compound	space group	system	method	remark	volume [Å³/atom]	measured
rhombohedral MgHg5Te6	R32	-	r²SCAN	-	36	-
hexagonal tin(II) telluride	P6_3/mmc	wurtzite-type initial configuration	PBEsol	-	39	SnTe (Fm-3m): volume = 31.45 Å³/atom (diffraction)
tetragonal Hf5Zn4Al	P4/mmm	-	HSE12s	-	18	-
Cu2CdGeSe4	C2	-	SevenNet-l3i5 (machine-learned potential)	-	24	-
Rb2TlScCl6	P4/mmm	-	PET-OMat-S (machine-learned potential)	-	35	-
Zr3Co3Zn2Hg	Amm2	Pm order with 50% unlike pairs	MACE-MPA-0 (machine-learned potential)	-	16	-
monoclinic Si2H2Cl4	P2_1/c	-	MACE-MPA-0+D3(BJ) (machine-learned potential)	-	24	-
Li2MgC2O6	R-3	-	r²SCAN	-	9	-
rhombohedral PbMgSSe	R3m	R3m-type order, 50% pairs of dissimilar atoms	PBEsol	-	23	-
cubic Mo4MnGaSe8	F-43m	-	PBEsol	-	20	-
trigonal VWAl	P3m1	-	MACE-MPA-0 (machine-learned potential)	-	15	-
monoclinic CdClI	P2_1/m	-	LDA	doubtful: it relaxed to a cell whose proportions differ from the given one's by over 8%	28	-
FeCo3Pt3	R3m	-	PBEsol	-	13	-
tetragonal AgCu2BiF8	I-4	-	PBEsol	-	13	-
tetragonal Co3FePdNi3	P4mm	-	r²SCAN	doubtful: the cell isn't fully relaxed	11	-
Rb2CoF6	Fm-3m	-1.2% uniaxial strain along [001]	MACE-MPA-0 (machine-learned potential)	-	18	unstrained Rb2CoF6 (Fm-3m): volume = 16.82 Å³/atom (diffraction)
spinel ZnTi2O4	-	-	r²SCAN	-	11	-
BaSr2Ti3O9	P4/mmm	-0.5% biaxial strain in the (100) plane	PBEsol	-	12	-
cubic Zr3Rh	Pm-3n	-	PET-OMat-S (machine-learned potential)	-	20	-
chalcopyrite MgSiAs2	I-42d	-3% biaxial strain in the (100) plane	r²SCAN	-	23	-
trigonal Hg2Sn4Se5Te	P3m1	-	r²SCAN	-	27	-
monoclinic Hf2TaSe4Te2	C2/m	-	rev-vdW-DF2	-	26	-
rhombohedral SbAl6P7	R3m	-	MACE-MPA-0 (machine-learned potential)	-	22	-
simple hexagonal germanium	-	-	GFN1-xTB (tight binding)	-	19	Ge (Fd-3m): volume = 22.64 Å³/atom (298 K, diffraction)